First-principles data

- In2O2BrI (space group P4mm, no. 99): PBE+D3(BJ) crystallographic density Dx 6.180 g/cc, nearest-neighbor distance averaged over all atoms 2.537 Å, lattice parameter a 3.839 Å, c-axis lattice parameter 8.539 Å, In-site bond length averaged over the 4 nearest neighbours 2.187 Å
- Zr2S3Se (space group P3m1): PBE+D3(BJ) crystallographic density Dx 4.476 g/cc, nearest-neighbor distance averaged over all atoms 2.591 Å, lattice parameter a 3.567 Å, Zr-site bond length averaged over the 6 nearest neighbours 2.604 Å
- B2 VRu, (001) plane strained biaxially by +1%: DFT-LDA crystallographic density Dx 9.750 g/cc, nearest-neighbor distance averaged over all atoms 2.562 Å, shortest Ru–neighbor distance in the first coordination shell 2.562 Å, first-shell Ru bond distance (max.) 2.562 Å, (001) out-of-plane strain -1.234 %
- bcc Fe (space group Im-3m), -2.4% uniaxial strain along [001]: DFT (PBEsol) crystallographic density Dx 8.647 g/cc, nearest-neighbor distance averaged over all atoms 2.407 Å, shortest Fe–neighbor distance in the first coordination shell 2.407 Å, first-shell Fe bond distance (max.) 2.407 Å, mean strain normal to the load axis 0.830 % [experiment: unstrained Fe (α bcc, Im-3m): density 7.9 g/cm³]
- Ba2TiRuO6 (space group C2/m, no. 12): DFT (PBE) crystallographic density Dx 6.364 g/cc, nearest-neighbor distance averaged over all atoms 2.143 Å, lattice parameter a 10.93 Å, lattice parameter b 3.213 Å, c-axis lattice parameter 7.723 Å, conventional-cell β 90.52 degrees
- Ge2N2O (space group C2/m, no. 12): DFT (PBE) crystallographic density Dx 5.904 g/cc, nearest-neighbor distance averaged over all atoms 1.859 Å, lattice parameter a 12.36 Å, lattice parameter b 3.063 Å, c-axis lattice parameter 5.794 Å, conventional-cell β 103.9 degrees
- Ca2TiSnO6 (space group P4/mmm, no. 123): DFT (PBE) crystallographic density Dx 4.525 g/cc, nearest-neighbor distance averaged over all atoms 2.114 Å, lattice parameter a 3.983 Å, c-axis lattice parameter 7.928 Å, Ca-site bond length averaged over the 12 nearest neighbours 2.813 Å
- KLaTi2O6 (space group P4/mmm, no. 123): DFT (PBE) crystallographic density Dx 5.042 g/cc, nearest-neighbor distance averaged over all atoms 2.114 Å, lattice parameter a 3.931 Å, c-axis lattice parameter 7.881 Å, La-site bond length averaged over the 12 nearest neighbours 2.706 Å
- AuAlTe2 (space group R-3m, no. 166): DFT (PBE) crystallographic density Dx 8.093 g/cc, nearest-neighbor distance averaged over all atoms 2.889 Å, lattice parameter a 4.115 Å, c-axis lattice parameter 20.11 Å, Au-site bond length averaged over the 6 nearest neighbours 2.946 Å
- AlGa5N6 (space group P31m, no. 157): DFT (PBE) crystallographic density Dx 5.497 g/cc, nearest-neighbor distance averaged over all atoms 1.940 Å, lattice parameter a 5.547 Å, c-axis lattice parameter 5.211 Å, Ga-site bond length averaged over the 4 nearest neighbours 1.970 Å
- ordered Hf0.5Ti0.5N (space group P4/mmm, no. 123): DFT (PBE) crystallographic density Dx 9.808 g/cc, nearest-neighbor distance averaged over all atoms 2.202 Å, lattice parameter a 3.127 Å, c-axis lattice parameter 4.404 Å, Ti-site bond length averaged over the 6 nearest neighbours 2.208 Å
- NbSnS3Se (space group P3m1, no. 156): PBE+D3(BJ) crystallographic density Dx 5.218 g/cc, nearest-neighbor distance averaged over all atoms 2.562 Å, lattice parameter a 3.464 Å, c-axis lattice parameter 11.84 Å, Sn-site bond length averaged over the 6 nearest neighbours 2.647 Å
- GaScIn2N4 (space group Cm, no. 8): DFT (r2SCAN) crystallographic density Dx 7.161 g/cc, nearest-neighbor distance averaged over all atoms 2.209 Å, lattice parameter a 10.57 Å, lattice parameter b 3.211 Å, c-axis lattice parameter 5.551 Å, conventional-cell β 99.85 degrees
- PbClI (space group F-43m, no. 216): DFT (PBEsol) crystallographic density Dx 6.068 g/cc, nearest-neighbor distance averaged over all atoms 3.203 Å, lattice parameter a 7.396 Å, Pb-site bond length averaged over the 8 nearest neighbours 3.203 Å
- MgY2NiAu (space group Cmmm): DFT (PBEsol) crystallographic density Dx 7.170 g/cc, nearest-neighbor distance averaged over all atoms 2.799 Å, lattice parameter a 10.56 Å, lattice parameter b 11.12 Å, c-axis lattice parameter 3.613 Å, Au-site bond length averaged over the 9 nearest neighbours 2.989 Å
- HfReSe4 (space group P2/m): PBE+D3(BJ) crystallographic density Dx 9.026 g/cc, nearest-neighbor distance averaged over all atoms 2.569 Å, lattice parameter a 5.941 Å, lattice parameter b 3.457 Å, c-axis lattice parameter 6.096 Å, conventional-cell β 90.50 degrees
- Pb2ZrNbO6 (space group P4/mmm, no. 123): DFT (PBE) crystallographic density Dx 8.145 g/cc, nearest-neighbor distance averaged over all atoms 2.223 Å, lattice parameter a 4.136 Å, c-axis lattice parameter 8.278 Å, Nb-site bond length averaged over the 6 nearest neighbours 2.050 Å
- LiMnNbO4 (space group P4322): DFT (PBEsol) (remark: not the ground state) crystallographic density Dx 4.600 g/cc, nearest-neighbor distance averaged over all atoms 1.927 Å, lattice parameter a 6.066 Å, c-axis lattice parameter 8.585 Å, Mn-site bond length averaged over the 6 nearest neighbours 2.127 Å [experiment: a = 6.186, c = 8.531 Å (powder, X-ray diffraction)]
- GaB12C2 (space group R-3m): DFT (PBEsol) crystallographic density Dx 3.174 g/cc, nearest-neighbor distance averaged over all atoms 1.686 Å, lattice parameter a 5.629 Å, c-axis lattice parameter 12.78 Å
- TiSiC2 (space group P3m1): DFT (r2SCAN) crystallographic density Dx 3.553 g/cc, nearest-neighbor distance averaged over all atoms 1.938 Å, lattice parameter a 3.189 Å, c-axis lattice parameter 10.61 Å, Ti-site bond length averaged over the 4 nearest neighbours 2.008 Å
- CoPtMnNi (space group P4mm, no. 99): DFT (PBE) crystallographic density Dx 12.14 g/cc, nearest-neighbor distance averaged over all atoms 2.487 Å, lattice parameter a 2.912 Å, c-axis lattice parameter 5.929 Å, Mn-site bond length averaged over the 12 nearest neighbours 2.605 Å
- CsAuF2 (space group R-3m): DFT (PBE) crystallographic density Dx 7.280 g/cc, nearest-neighbor distance averaged over all atoms 2.692 Å, lattice parameter a 4.116 Å, c-axis lattice parameter 17.16 Å, Au-site bond length averaged over the 6 nearest neighbours 2.589 Å
- AuCuSb (space group P4/nmm, no. 129): DFT (PBEsol) crystallographic density Dx 11.52 g/cc, nearest-neighbor distance averaged over all atoms 2.611 Å, lattice parameter a 4.210 Å, c-axis lattice parameter 6.219 Å, average distance from the Sb site to the atoms in its nearest-neighbour shell 2.576 Å
- AuCuO (space group Cmme, no. 67): DFT (PBEsol) crystallographic density Dx 10.34 g/cc, nearest-neighbor distance averaged over all atoms 1.902 Å, lattice parameter a 6.126 Å, lattice parameter b 6.808 Å, c-axis lattice parameter 4.260 Å, Au-site bond length averaged over the 2 nearest neighbours 2.038 Å